Relaxed structures from a DFT study of Ti on Sb's site in Sb2Se3 (Pnma)

They can include metastable forms and reference structures, such as a clean host or a free molecule. Learned potentials proposed many of the starting structures, and made any amorphous part.

A periodic cell (Sb23Se36Ti, atomic moments summing to 0.8 μB), relaxed in r2SCAN+rVV10:
60
Lattice="0 0 -11.609 0 -11.9659 0 -12.0115 0 0" pbc="T T T"
Sb -4.318 -0.704 -11.3
Sb -4.312 -8.748 -11.215
Sb -4.346 -4.708 -11.164
Se -10.277 -9.442 -11.082
Se -10.533 -1.309 -10.969
Se -10.515 -5.219 -10.948
Se -6.761 -8.862 -10.271
Se -6.782 -0.578 -10.33
Se -6.723 -4.77 -10.102
Sb -11.62 -11.213 -9.677
Sb -11.558 -7.234 -9.55
Sb -11.762 -3.268 -9.599
Se -3.527 -10.763 -9.415
Se -3.545 -6.8 -9.409
Se -3.61 -2.706 -9.386
Se -9.546 -3.223 -8.062
Se -9.508 -11.227 -8.016
Se -9.394 -7.279 -8.041
Sb -5.657 -10.735 -7.765
Sb -5.696 -6.753 -7.785
Sb -5.74 -2.752 -7.773
Se -0.607 -5.349 -7.463
Se -0.663 -9.203 -7.269
Se -0.701 -1.229 -7.274
Se -4.479 -8.739 -6.451
Se -4.55 -4.737 -6.479
Se -4.531 -0.757 -6.404
Sb -10.271 -5.283 -6.294
Sb -10.306 -1.3 -6.253
Sb -10.287 -9.288 -6.208
Sb -1.736 -11.182 -5.374
Sb -1.73 -7.243 -5.338
Sb -1.769 -3.182 -5.315
Se -7.558 -10.753 -5.175
Se -7.541 -6.788 -5.182
Se -7.607 -2.76 -5.144
Se -11.374 -3.281 -4.361
Se -11.371 -11.205 -4.292
Se -11.361 -7.185 -4.284
Sb -6.381 -8.785 -3.764
Sb -6.464 -4.78 -3.777
Sb -6.474 -0.762 -3.723
Se -2.484 -9.171 -3.55
Se -2.499 -1.229 -3.566
Se -2.558 -5.204 -3.537
Se -8.499 -8.857 -2.184
Se -8.612 -4.762 -2.237
Se -8.568 -0.59 -2.053
Sb -0.264 -9.164 -2.02
Sb -0.398 -5.192 -1.985
Sb -0.315 -1.21 -1.938
Se -5.374 -10.75 -1.573
Se -5.398 -6.726 -1.528
Se -5.421 -2.772 -1.521
Se -1.487 -11.159 -0.663
Se -1.487 -7.211 -0.605
Se -1.571 -3.163 -0.611
Sb -7.782 -6.76 -0.469
Ti -7.631 -10.636 -0.428
Sb -7.79 -2.673 -0.403

A periodic cell (Sb23Se36Ti, atomic moments summing to 0.6 μB), relaxed in r2SCAN+rVV10 with forces of up to 0.11 eV/Å left:
60
Lattice="0 0 -11.609 0 -11.9659 0 -12.0115 0 0" pbc="T T T"
Se -9.991 -9.746 -11.369
Sb -4.254 -8.77 -11.223
Sb -4.314 -4.733 -11.166
Sb -4.409 -0.694 -11.247
Se -10.51 -1.344 -10.953
Se -10.518 -5.197 -10.912
Se -6.717 -8.91 -10.291
Se -6.876 -0.613 -10.293
Se -6.701 -4.806 -10.107
Sb -11.483 -11.153 -9.749
Sb -11.753 -3.233 -9.599
Sb -11.624 -7.166 -9.505
Se -3.518 -10.789 -9.395
Se -3.52 -6.825 -9.398
Se -3.618 -2.712 -9.391
Se -9.463 -11.146 -7.979
Se -9.461 -7.196 -8.006
Se -9.568 -3.175 -8.011
Sb -5.677 -6.796 -7.808
Sb -5.658 -10.772 -7.75
Sb -5.739 -2.788 -7.749
Se -0.639 -5.233 -7.312
Se -0.68 -1.147 -7.272
Se -0.662 -9.146 -7.213
Se -4.46 -8.775 -6.456
Se -4.531 -4.769 -6.485
Se -4.512 -0.795 -6.404
Sb -10.276 -9.191 -6.182
Sb -10.284 -5.189 -6.201
Sb -10.309 -1.209 -6.23
Sb -1.737 -11.164 -5.368
Sb -1.734 -7.197 -5.328
Sb -1.759 -3.171 -5.324
Se -7.525 -10.787 -5.153
Se -7.534 -6.833 -5.159
Se -7.593 -2.786 -5.109
Se -11.383 -11.145 -4.255
Se -11.38 -3.186 -4.293
Se -11.379 -7.134 -4.243
Sb -6.31 -8.81 -3.809
Sb -6.426 -4.815 -3.781
Sb -6.437 -0.8 -3.697
Se -2.505 -9.145 -3.526
Se -2.548 -5.131 -3.513
Se -2.512 -1.171 -3.528
Se -8.421 -8.91 -2.202
Se -8.595 -4.814 -2.245
Sb -0.313 -9.133 -2.031
Sb -0.343 -1.149 -1.961
Se -8.546 -0.628 -2.039
Sb -0.396 -5.128 -1.943
Se -5.399 -10.73 -1.563
Se -5.369 -6.77 -1.507
Se -5.413 -2.811 -1.505
Se -1.48 -11.095 -0.591
Se -1.482 -7.16 -0.586
Se -1.574 -3.109 -0.58
Sb -7.76 -6.839 -0.47
Ti -7.622 -10.711 -0.404
Sb -7.807 -2.785 -0.436

A periodic cell (Sb47Se72Ti, charge +1), relaxed in r2SCAN+rVV10:
120
Lattice="0 11.9659 11.609 0 11.9659 -11.609 -12.0115 0 11.609" pbc="T T T"
Se -0.636 10.971 -7.304
Se -0.641 14.956 -7.301
Sb -1.724 8.974 -5.352
Sb -1.72 12.963 -5.342
Sb -6.358 10.969 -3.781
Se -2.539 6.981 -3.559
Se -2.517 10.971 -3.542
Se -2.521 14.95 -3.54
Se -8.531 10.961 -2.232
Sb -0.319 2.998 -1.986
Sb -0.38 6.978 -1.981
Sb -0.351 10.965 -1.968
Sb -0.351 14.951 -1.973
Sb -0.382 18.938 -1.98
Se -5.371 8.966 -1.464
Se -5.368 12.964 -1.467
Se -5.374 16.963 -1.466
Se -1.533 4.967 -0.612
Se -1.54 8.976 -0.609
Se -1.528 12.96 -0.608
Se -1.541 16.943 -0.611
Se -1.534 20.956 -0.612
Sb -7.762 8.943 -0.419
Sb -7.758 12.962 -0.431
Sb -4.28 6.981 0.424
Sb -4.284 18.962 0.42
Sb -4.255 10.975 0.468
Sb -4.257 14.967 0.466
Se -10.46 10.963 0.633
Se -6.658 6.934 1.49
Se -6.642 10.961 1.521
Se -6.644 14.972 1.518
Sb -11.646 12.968 1.973
Se -3.535 4.928 2.248
Se -3.538 21.005 2.246
Se -3.488 8.963 2.268
Se -3.47 12.97 2.28
Se -3.491 16.973 2.266
Se -9.469 8.974 3.551
Se -9.478 12.965 3.556
Se -9.471 16.953 3.554
Sb -5.678 8.965 3.778
Sb -5.666 12.968 3.805
Sb -5.68 16.974 3.776
Sb -5.703 4.964 3.893
Sb -5.708 20.971 3.893
Se -0.639 6.969 4.311
Se -0.639 10.967 4.311
Se -0.639 14.957 4.312
Se -0.633 18.953 4.307
Se -4.487 6.925 5.141
Se -4.49 19.009 5.137
Se -4.452 2.967 5.197
Se -4.5 10.947 5.185
Se -4.503 14.987 5.184
Se -4.454 22.96 5.198
Sb -10.266 6.982 5.358
Sb -10.269 10.967 5.352
Sb -10.275 14.959 5.354
Sb -10.27 18.946 5.36
Sb -1.729 8.985 6.245
Sb -1.726 16.939 6.245
Sb -1.73 4.986 6.26
Sb -1.73 12.964 6.251
Se -7.524 0.997 6.447
Se -7.531 4.973 6.439
Se -7.553 12.967 6.406
Se -7.529 20.95 6.437
Se -7.567 8.978 6.466
Se -7.571 16.948 6.467
Se -11.363 5.001 7.303
Se -11.362 8.97 7.317
Se -11.354 12.962 7.317
Se -11.367 16.956 7.321
Sb -6.342 10.976 7.727
Sb -6.34 14.948 7.729
Sb -6.354 2.987 7.827
Sb -6.371 6.983 7.827
Sb -6.369 18.934 7.826
Se -2.542 6.981 8.053
Se -2.494 10.96 8.053
Se -2.494 14.967 8.052
Se -8.53 2.997 9.374
Se -8.538 6.993 9.367
Se -8.534 18.935 9.371
Se -8.386 11.206 9.526
Se -8.383 14.722 9.53
Sb -0.32 10.954 9.623
Se -5.124 12.964 9.882
Se -5.35 8.97 10.094
Se -5.348 16.96 10.101
Ti -7.185 12.962 10.968
Se -1.466 12.961 10.989
Sb -7.766 5.014 11.187
Sb -7.733 9.046 11.152
Sb -7.732 16.879 11.156
Sb -4.219 10.959 12.059
Sb -4.214 14.98 12.056
Se -10.459 3.002 12.241
Se -10.476 6.99 12.232
Se -10.459 10.969 12.239
Se -10.458 14.956 12.236
Se -10.476 18.94 12.231
Se -6.732 11.186 12.832
Se -6.725 14.743 12.83
Se -6.663 7.029 13.094
Sb -11.642 4.997 13.602
Sb -11.651 8.987 13.594
Sb -11.638 12.966 13.589
Sb -11.646 16.946 13.591
Sb -11.645 20.938 13.603
Se -3.491 12.965 13.86
Se -9.481 8.975 15.165
Se -9.479 12.963 15.176
Se -9.478 16.949 15.163
Sb -5.649 12.966 15.503
Sb -10.268 10.965 16.974
Sb -10.268 14.96 16.973
Se -11.366 8.962 18.911
Se -11.363 12.964 18.916

A periodic cell (Sb47Se72Ti, charge -1), relaxed in r2SCAN+rVV10:
120
Lattice="0 11.9659 11.609 0 11.9659 -11.609 -12.0115 0 11.609" pbc="T T T"
Se -0.653 10.862 -7.253
Se -0.628 14.858 -7.295
Sb -1.763 8.903 -5.252
Sb -1.742 12.818 -5.289
Sb -6.356 10.987 -3.739
Se -2.551 14.874 -3.541
Se -2.604 6.983 -3.433
Se -2.483 10.929 -3.447
Se -8.532 10.973 -2.199
Sb -0.341 14.841 -2.118
Sb -0.397 6.922 -1.96
Sb -0.379 2.912 -1.949
Sb -0.308 18.814 -1.883
Sb -0.248 10.925 -1.753
Se -5.4 16.991 -1.479
Se -5.384 8.979 -1.447
Se -5.372 12.971 -1.45
Se -1.537 4.914 -0.557
Se -1.491 12.967 -0.566
Se -1.439 16.793 -0.585
Se -1.525 20.822 -0.579
Se -1.576 8.964 -0.536
Sb -7.771 8.929 -0.384
Sb -7.756 12.973 -0.409
Sb -4.313 19.078 0.406
Sb -4.296 6.984 0.454
Sb -4.242 10.976 0.486
Sb -4.248 15.017 0.465
Se -10.474 10.822 0.681
Se -6.676 6.948 1.511
Se -6.628 14.994 1.538
Se -6.631 10.969 1.551
Sb -11.665 12.839 2.05
Se -3.465 17.048 2.214
Se -3.602 21.113 2.158
Se -3.566 4.931 2.254
Se -3.499 8.971 2.299
Se -3.444 12.989 2.253
Se -9.501 8.836 3.602
Se -9.47 12.847 3.583
Se -9.474 16.883 3.573
Sb -5.656 17.019 3.74
Sb -5.68 8.979 3.813
Sb -5.623 12.985 3.804
Sb -5.711 4.977 3.902
Sb -5.687 21.013 3.86
Se -0.652 6.893 4.379
Se -0.71 10.946 4.371
Se -0.685 14.952 4.54
Se -0.711 18.874 4.457
Se -4.413 15.029 5.081
Se -4.459 19.06 5.113
Se -4.469 2.975 5.206
Se -4.499 6.931 5.179
Se -4.481 10.965 5.196
Se -4.459 22.997 5.203
Sb -10.333 6.94 5.446
Sb -10.277 10.862 5.367
Sb -10.281 14.867 5.396
Sb -10.248 18.897 5.354
Sb -1.722 8.917 6.242
Sb -1.725 4.958 6.266
Sb -1.778 12.821 6.362
Se -7.469 13.042 6.407
Sb -1.786 16.874 6.362
Se -7.475 17.003 6.399
Se -7.529 20.987 6.444
Se -7.529 1.003 6.481
Se -7.55 4.976 6.464
Se -7.557 9.026 6.498
Se -11.343 12.88 7.324
Se -11.353 16.858 7.319
Se -11.367 8.902 7.381
Se -11.447 4.964 7.492
Sb -6.174 15.027 7.664
Sb -6.359 11.032 7.823
Sb -6.347 18.991 7.799
Sb -6.381 3.007 7.862
Sb -6.409 7.016 7.87
Se -2.481 6.891 8.097
Se -2.534 10.842 8.131
Se -2.569 14.871 8.157
Se -8.297 14.913 9.26
Se -8.527 18.978 9.342
Se -8.556 2.993 9.407
Se -8.597 6.982 9.371
Se -8.489 11.217 9.468
Sb -0.332 10.871 9.678
Se -5.367 13.066 9.988
Se -5.438 9.024 10.072
Se -5.338 17.008 10.114
Sb -7.884 9.146 11.144
Se -1.512 12.828 11.057
Ti -7.584 13.089 11.103
Sb -7.777 16.881 11.067
Sb -7.772 5.061 11.212
Se -9.877 14.071 11.552
Sb -4.413 11.131 11.925
Sb -4.256 15 12.004
Se -10.477 10.705 12.211
Se -10.481 2.877 12.296
Se -10.486 6.846 12.263
Se -10.494 18.72 12.3
Se -6.901 11.235 12.84
Se -6.733 14.839 12.859
Se -6.686 7.066 13.101
Sb -11.71 8.87 13.501
Sb -11.491 13.465 13.492
Sb -11.658 4.867 13.634
Sb -11.649 20.724 13.558
Se -3.571 12.986 13.826
Sb -11.807 16.586 13.8
Se -9.546 8.942 15.185
Se -9.49 13.051 15.236
Se -9.574 16.817 15.216
Sb -5.684 12.992 15.517
Sb -10.335 10.913 16.981
Sb -10.241 14.915 17.083
Se -11.348 8.916 18.896
Se -11.407 12.884 19.017

A periodic cell (Sb47Se72Ti, atomic moments summing to 0.8 μB), relaxed in r2SCAN+rVV10:
120
Lattice="0 11.9659 11.609 0 11.9659 -11.609 -12.0115 0 11.609" pbc="T T T"
Se -0.624 10.969 -7.315
Se -0.627 14.96 -7.312
Sb -1.726 8.978 -5.373
Sb -1.723 12.965 -5.374
Sb -6.353 10.971 -3.826
Se -2.528 6.981 -3.571
Se -2.513 10.972 -3.563
Se -2.512 14.956 -3.565
Se -8.52 10.965 -2.26
Sb -0.308 3 -2.009
Sb -0.36 6.982 -2.003
Sb -0.337 10.97 -1.999
Sb -0.337 14.956 -2.001
Sb -0.361 18.942 -2.001
Se -5.356 8.971 -1.492
Se -5.349 12.968 -1.502
Se -5.358 16.967 -1.497
Se -1.521 4.974 -0.642
Se -1.528 8.981 -0.639
Se -1.519 12.964 -0.64
Se -1.527 16.944 -0.638
Se -1.521 20.951 -0.64
Sb -7.731 12.964 -0.455
Sb -7.742 8.951 -0.449
Sb -4.267 6.987 0.423
Sb -4.248 10.981 0.439
Sb -4.251 14.969 0.437
Sb -4.271 18.965 0.42
Se -10.445 10.963 0.62
Se -6.631 6.977 1.501
Se -6.632 10.971 1.49
Se -6.634 14.969 1.489
Sb -11.63 12.967 1.959
Se -3.51 4.939 2.215
Se -3.472 8.98 2.243
Se -3.461 12.973 2.247
Se -3.475 16.964 2.241
Se -3.511 21.002 2.214
Se -9.469 8.976 3.536
Se -9.458 12.966 3.539
Se -9.468 16.952 3.535
Sb -5.663 4.988 3.833
Sb -5.652 8.983 3.784
Sb -5.628 12.974 3.819
Sb -5.653 16.967 3.782
Sb -5.666 20.958 3.828
Se -0.627 6.978 4.291
Se -0.631 10.97 4.3
Se -0.63 14.957 4.299
Se -0.624 18.951 4.29
Se -4.476 6.95 5.134
Se -4.477 18.994 5.131
Se -4.452 2.99 5.158
Se -4.469 10.966 5.183
Se -4.468 14.977 5.181
Se -4.455 22.946 5.158
Sb -10.252 6.983 5.342
Sb -10.252 10.972 5.344
Sb -10.255 14.955 5.344
Sb -10.256 18.942 5.343
Sb -1.727 4.991 6.238
Sb -1.726 8.985 6.235
Sb -1.729 12.968 6.243
Sb -1.721 16.943 6.234
Se -7.533 0.999 6.423
Se -7.534 4.972 6.41
Se -7.553 8.982 6.432
Se -7.541 12.97 6.419
Se -7.555 16.954 6.434
Se -7.535 20.959 6.408
Se -11.353 5.002 7.283
Se -11.356 8.973 7.287
Se -11.352 12.965 7.29
Se -11.357 16.954 7.29
Sb -6.352 2.987 7.784
Sb -6.38 6.983 7.782
Sb -6.373 10.983 7.787
Sb -6.371 14.948 7.788
Sb -6.38 18.944 7.781
Se -2.532 6.984 8.042
Se -2.49 10.962 8.045
Se -2.493 14.969 8.045
Se -8.52 3.001 9.348
Se -8.537 6.995 9.337
Se -8.534 18.939 9.34
Se -8.431 11.143 9.507
Se -8.43 14.794 9.507
Sb -0.308 10.959 9.603
Se -5.131 12.97 9.882
Se -5.367 8.963 10.083
Se -5.366 16.976 10.088
Ti -7.243 12.969 11.002
Se -1.456 12.965 10.97
Sb -7.756 9.042 11.136
Sb -7.755 16.89 11.142
Sb -7.744 5.013 11.157
Sb -4.258 10.965 11.987
Sb -4.249 14.985 11.985
Se -10.444 3.002 12.226
Se -10.465 6.988 12.22
Se -10.455 10.979 12.224
Se -10.453 14.948 12.222
Se -10.465 18.944 12.22
Se -6.714 11.146 12.884
Se -6.703 14.794 12.884
Se -6.635 6.993 13.108
Sb -11.639 4.993 13.578
Sb -11.642 8.986 13.581
Sb -11.645 12.965 13.58
Sb -11.636 16.946 13.58
Sb -11.642 20.939 13.582
Se -3.496 12.97 13.797
Se -9.47 8.976 15.145
Se -9.465 16.949 15.145
Se -9.477 12.966 15.157
Sb -5.624 12.971 15.422
Sb -10.257 10.965 16.957
Sb -10.257 14.961 16.959
Se -11.356 8.964 18.891
Se -11.352 12.963 18.897

A periodic cell (Sb23Se36Ti, charge -1), relaxed in r2SCAN+rVV10:
60
Lattice="0 0 -11.609 0 -11.9659 0 -12.0115 0 0" pbc="T T T"
Se -9.854 -0.124 -11.604
Sb -4.372 -9.22 -11.309
Sb -4.355 -5.2 -11.232
Sb -4.228 -1.17 -11.219
Se -10.451 -8.614 -10.973
Se -10.483 -4.675 -10.907
Se -6.869 -9.318 -10.365
Se -6.705 -0.992 -10.346
Se -6.713 -5.13 -10.128
Sb -11.48 -11.473 -9.661
Sb -11.667 -6.7 -9.746
Se -3.584 -7.216 -9.451
Se -3.51 -11.092 -9.43
Se -3.536 -3.126 -9.425
Sb -11.817 -2.59 -9.37
Se -9.552 -6.836 -7.981
Se -9.563 -2.792 -7.981
Se -9.496 -10.996 -7.939
Sb -5.642 -11.067 -7.753
Sb -5.678 -7.106 -7.813
Sb -5.685 -3.11 -7.808
Se -0.716 -8.851 -7.205
Se -0.71 -4.847 -7.107
Se -0.657 -0.92 -7.057
Se -4.478 -5.107 -6.532
Se -4.397 -1.097 -6.537
Se -4.451 -9.08 -6.437
Sb -10.334 -8.844 -6.226
Sb -10.3 -4.901 -6.191
Sb -10.238 -0.899 -6.067
Sb -1.737 -6.845 -5.284
Se -7.423 -11.161 -5.191
Sb -1.764 -10.689 -5.231
Se -7.47 -3.129 -5.213
Sb -1.768 -2.879 -5.236
Se -7.534 -7.181 -5.13
Se -11.338 -6.869 -4.28
Se -11.37 -10.813 -4.218
Se -11.424 -2.904 -4.117
Sb -6.184 -1.198 -3.895
Sb -6.399 -5.182 -3.756
Sb -6.356 -9.149 -3.723
Se -2.538 -0.838 -3.466
Se -2.461 -8.82 -3.411
Se -2.526 -4.886 -3.411
Se -8.603 -5.098 -2.287
Se -8.303 -1.034 -2.308
Se -8.495 -9.307 -2.121
Sb -0.333 -0.8 -2.06
Sb -0.329 -4.796 -1.868
Sb -0.214 -8.811 -1.747
Se -5.339 -11.162 -1.607
Se -5.425 -7.112 -1.55
Se -5.357 -3.17 -1.536
Ti -7.556 -11.185 -0.482
Se -1.459 -10.791 -0.527
Se -1.545 -6.842 -0.519
Sb -7.778 -3.081 -0.531
Se -1.415 -2.743 -0.518
Sb -7.897 -7.205 -0.44

A periodic cell (Sb23Se36Ti, charge -2, atomic moments summing to 0.8 μB), relaxed in r2SCAN+rVV10 with forces of up to 0.13 eV/Å left:
60
Lattice="0 0 -11.609 0 -11.9659 0 -12.0115 0 0" pbc="T T T"
Sb -4.272 -0.772 -11.35
Sb -4.242 -8.834 -11.275
Sb -4.318 -4.785 -11.2
Se -10.433 -1.47 -10.99
Se -10.501 -5.423 -10.863
Se -6.701 -8.98 -10.352
Se -6.763 -0.657 -10.401
Se -6.692 -4.856 -10.128
Sb -11.694 -3.33 -9.753
Sb -11.561 -10.486 -9.699
Se -3.486 -10.843 -9.451
Sb -11.859 -7.384 -9.39
Se -3.522 -6.872 -9.431
Se -3.581 -2.788 -9.413
Se -9.532 -10.923 -7.959
Se -9.624 -7.165 -7.955
Se -9.574 -3.127 -7.986
Sb -5.625 -10.816 -7.804
Sb -5.676 -6.823 -7.843
Sb -5.697 -2.831 -7.804
Se -0.728 -1.066 -7.171
Se -0.726 -5.062 -7.088
Se -0.692 -9.04 -6.982
Se -4.404 -8.812 -6.536
Se -4.499 -4.821 -6.509
Se -4.449 -0.835 -6.458
Sb -10.337 -1.106 -6.255
Sb -10.329 -5.058 -6.157
Sb -10.255 -9.075 -6.059
Sb -1.773 -11.154 -5.184
Se -7.422 -10.841 -5.199
Sb -1.781 -7.043 -5.228
Se -7.483 -6.895 -5.219
Sb -1.745 -3.035 -5.229
Se -7.531 -2.823 -5.144
Se -11.382 -11.096 -4.152
Se -11.344 -3.062 -4.216
Se -11.422 -7.021 -4.121
Sb -6.209 -8.851 -3.873
Sb -6.431 -4.854 -3.778
Sb -6.311 -0.866 -3.73
Se -2.511 -9.06 -3.431
Se -2.521 -5.019 -3.38
Se -2.446 -1.094 -3.355
Se -8.339 -8.929 -2.313
Se -8.609 -4.869 -2.271
Se -8.481 -0.713 -2.162
Sb -0.284 -9.084 -2.018
Sb -0.319 -5.101 -1.878
Sb -0.169 -1.08 -1.711
Se -5.26 -10.82 -1.607
Se -5.365 -2.877 -1.578
Se -5.355 -6.803 -1.533
Se -1.447 -10.994 -0.51
Ti -7.583 -10.75 -0.527
Se -1.464 -7.115 -0.534
Sb -7.774 -6.908 -0.531
Se -1.524 -3.069 -0.503
Sb -7.812 -2.738 -0.45
Se -9.926 -9.977 -0.017

A periodic cell (Sb47Se72Ti, charge -2, atomic moments summing to 0.8 μB), relaxed in r2SCAN+rVV10:
120
Lattice="0 11.9659 11.609 0 11.9659 -11.609 -12.0115 0 11.609" pbc="T T T"
Se -0.589 14.814 -7.302
Se -0.639 10.815 -7.236
Sb -1.722 12.783 -5.275
Sb -1.775 8.868 -5.209
Sb -6.36 10.957 -3.72
Se -2.507 14.839 -3.531
Se -2.605 6.987 -3.374
Se -2.452 10.926 -3.426
Se -8.521 10.957 -2.154
Sb -0.282 14.795 -2.079
Sb -0.366 2.874 -1.913
Sb -0.384 6.905 -1.931
Sb -0.266 18.744 -1.833
Sb -0.223 10.913 -1.689
Se -5.373 8.956 -1.413
Se -5.357 12.929 -1.392
Se -5.394 16.933 -1.441
Se -1.504 12.961 -0.552
Se -1.418 16.731 -0.558
Se -1.514 20.737 -0.56
Se -1.525 4.905 -0.53
Se -1.566 8.973 -0.489
Sb -7.767 8.892 -0.373
Sb -7.737 12.945 -0.349
Sb -4.287 6.934 0.511
Sb -4.242 10.93 0.545
Sb -4.251 14.971 0.514
Sb -4.294 19.053 0.486
Se -10.475 10.75 0.707
Se -6.671 6.918 1.556
Se -6.623 10.92 1.618
Se -6.614 14.95 1.606
Sb -11.661 12.79 2.082
Se -3.564 21.044 2.205
Se -3.558 4.881 2.262
Se -3.488 8.909 2.349
Se -3.423 12.94 2.307
Se -3.453 17.001 2.26
Se -9.513 8.762 3.628
Se -9.45 12.792 3.589
Se -9.451 16.856 3.584
Sb -5.613 12.942 3.841
Sb -5.634 16.982 3.813
Sb -5.693 4.928 3.903
Sb -5.674 8.919 3.865
Sb -5.649 20.979 3.859
Se -0.624 6.853 4.387
Se -0.718 10.917 4.418
Se -0.732 18.841 4.519
Se -0.711 14.93 4.623
Se -4.401 14.984 5.137
Se -4.453 2.931 5.213
Se -4.493 6.868 5.216
Se -4.489 10.916 5.248
Se -4.458 19.028 5.178
Se -4.435 22.976 5.21
Sb -10.262 10.816 5.376
Sb -10.252 14.823 5.408
Sb -10.217 18.856 5.357
Sb -10.348 6.902 5.49
Sb -1.704 4.9 6.294
Sb -1.705 8.851 6.254
Sb -1.801 12.768 6.411
Se -7.475 12.997 6.447
Sb -1.798 16.834 6.42
Se -7.462 16.981 6.42
Se -7.535 0.964 6.498
Se -7.547 4.903 6.474
Se -7.568 8.951 6.527
Se -7.531 20.971 6.47
Se -11.311 12.852 7.317
Se -11.314 16.813 7.308
Se -11.362 8.883 7.396
Se -11.464 4.946 7.564
Sb -6.196 14.986 7.719
Sb -6.352 18.975 7.831
Sb -6.382 2.96 7.881
Sb -6.436 6.951 7.916
Sb -6.375 10.977 7.873
Se -2.434 6.823 8.114
Se -2.521 10.766 8.161
Se -2.564 14.835 8.21
Se -8.344 14.926 9.264
Se -8.61 6.909 9.411
Se -8.532 18.953 9.371
Se -8.535 2.943 9.457
Se -8.543 11.139 9.46
Sb -0.317 10.807 9.7
Se -5.318 12.984 10.015
Se -5.446 8.965 10.091
Se -5.349 16.981 10.128
Se -1.491 12.769 11.081
Ti -7.681 13.068 11.058
Sb -7.786 16.827 11.109
Sb -7.765 5.043 11.232
Sb -7.862 9.174 11.228
Se -9.958 14.077 11.607
Sb -4.347 11.103 11.845
Sb -4.276 14.946 11.958
Se -10.477 2.834 12.328
Se -10.474 6.836 12.295
Se -10.474 10.7 12.257
Se -10.503 18.66 12.327
Se -6.822 11.195 12.832
Se -6.729 14.799 12.86
Se -6.676 7.027 13.157
Sb -11.709 8.853 13.534
Sb -11.565 13.465 13.518
Sb -11.659 20.669 13.573
Sb -11.645 4.845 13.656
Se -3.573 12.947 13.799
Sb -11.873 16.542 13.866
Se -9.529 8.934 15.201
Se -9.609 16.776 15.238
Se -9.545 13.04 15.259
Sb -5.659 12.957 15.501
Sb -10.332 10.872 17.007
Sb -10.241 14.889 17.107
Se -11.332 8.87 18.909
Se -11.427 12.837 19.06

A periodic cell (Sb23Se36Ti, net moment 1 μB), relaxed in HSE06:
60
Lattice="0 0 -11.609 0 -11.9659 0 -12.0115 0 0" pbc="T T T"
Sb -4.27 -8.941 -11.191
Sb -4.33 -4.957 -11.182
Sb -4.289 -0.977 -11.181
Se -10.502 -5.025 -10.956
Se -10.466 -9.019 -10.948
Se -10.491 -1.046 -10.943
Se -6.709 -9.132 -10.319
Se -6.725 -0.826 -10.308
Se -6.651 -4.987 -10.094
Sb -11.648 -11.005 -9.625
Sb -11.643 -7.021 -9.616
Sb -11.67 -3.035 -9.615
Se -3.51 -10.958 -9.4
Se -3.537 -7.03 -9.395
Se -3.569 -2.922 -9.385
Se -9.527 -10.985 -8.016
Se -9.528 -6.999 -8.026
Se -9.549 -3.006 -8.028
Sb -5.612 -10.939 -7.768
Sb -5.658 -6.964 -7.786
Sb -5.682 -2.969 -7.763
Se -0.644 -8.968 -7.261
Se -0.639 -4.989 -7.284
Se -0.649 -1.002 -7.268
Se -4.51 -4.96 -6.5
Se -4.481 -8.947 -6.428
Se -4.504 -0.969 -6.421
Sb -10.291 -9 -6.248
Sb -10.293 -5.007 -6.25
Sb -10.298 -1.021 -6.246
Sb -1.724 -6.964 -5.353
Sb -1.727 -2.965 -5.353
Sb -1.718 -10.951 -5.342
Se -7.546 -10.99 -5.154
Se -7.557 -7.019 -5.158
Se -7.575 -2.985 -5.16
Se -11.372 -10.969 -4.312
Se -11.387 -6.974 -4.318
Se -11.381 -3.007 -4.329
Sb -6.424 -9.012 -3.77
Sb -6.485 -5.003 -3.771
Sb -6.428 -1 -3.777
Se -2.453 -8.956 -3.566
Se -2.524 -4.97 -3.569
Se -2.458 -0.991 -3.566
Se -8.575 -4.984 -2.21
Se -8.447 -9.145 -2.067
Se -8.457 -0.839 -2.062
Sb -0.323 -8.933 -1.999
Sb -0.406 -4.954 -1.994
Sb -0.325 -0.972 -1.991
Se -5.118 -10.965 -1.721
Se -5.399 -6.945 -1.472
Se -5.403 -3.024 -1.47
Ti -7.218 -10.974 -0.593
Se -1.442 -10.933 -0.636
Se -1.523 -6.964 -0.636
Se -1.531 -2.935 -0.637
Sb -7.758 -7.054 -0.426
Sb -7.771 -2.93 -0.442

A periodic cell (Sb23Se36Ti, charge -2, net moment 1 μB), relaxed in HSE06:
60
Lattice="0 0 -11.609 0 -11.9659 0 -12.0115 0 0" pbc="T T T"
Sb -4.278 -8.852 -11.277
Sb -4.398 -0.809 -11.327
Sb -4.362 -4.817 -11.201
Se -10.484 -1.411 -10.997
Se -10.55 -5.376 -10.86
Se -6.67 -8.992 -10.313
Se -6.806 -0.76 -10.331
Se -6.676 -4.911 -10.104
Sb -11.701 -3.291 -9.757
Sb -11.513 -10.453 -9.73
Se -3.542 -10.877 -9.486
Se -3.535 -6.907 -9.462
Sb -11.867 -7.371 -9.375
Se -3.595 -2.812 -9.446
Se -9.658 -7.139 -7.961
Se -9.614 -3.105 -7.999
Se -9.555 -10.897 -7.945
Sb -5.641 -6.853 -7.869
Sb -5.604 -10.845 -7.809
Sb -5.657 -2.876 -7.813
Se -0.736 -1.047 -7.176
Se -0.726 -5.049 -7.106
Se -0.686 -9.018 -7.011
Se -4.422 -8.852 -6.537
Se -4.503 -4.859 -6.522
Se -4.47 -0.876 -6.47
Sb -10.364 -1.095 -6.278
Sb -10.355 -5.02 -6.18
Sb -10.274 -9.049 -6.097
Sb -1.763 -7.012 -5.25
Sb -1.766 -11.142 -5.192
Se -7.454 -10.883 -5.169
Se -7.487 -6.931 -5.235
Sb -1.735 -3.01 -5.248
Se -7.555 -2.882 -5.161
Se -11.355 -3.047 -4.261
Se -11.396 -11.072 -4.199
Se -11.447 -6.994 -4.148
Sb -6.275 -8.877 -3.878
Sb -6.498 -4.897 -3.781
Sb -6.401 -0.92 -3.733
Se -2.534 -9.047 -3.484
Se -2.519 -4.99 -3.426
Se -2.438 -1.085 -3.395
Se -8.353 -8.938 -2.305
Se -8.622 -4.934 -2.261
Sb -0.346 -9.063 -2.069
Se -8.491 -0.793 -2.128
Sb -0.367 -5.074 -1.897
Sb -0.207 -1.056 -1.721
Se -5.319 -10.849 -1.61
Se -5.387 -6.834 -1.517
Se -5.445 -2.914 -1.531
Se -1.475 -7.093 -0.583
Se -1.454 -10.971 -0.543
Ti -7.587 -10.828 -0.482
Sb -7.775 -6.979 -0.522
Se -1.546 -3.036 -0.54
Sb -7.859 -2.808 -0.447
Se -9.917 -9.886 -0.045
